CeV2O6(IO3) (Pbcm): theory against experiment

Volume. Measurements give 14.28 Å³/atom (100 K, diffraction). Calculations give 14.18 Å³/atom with r²SCAN.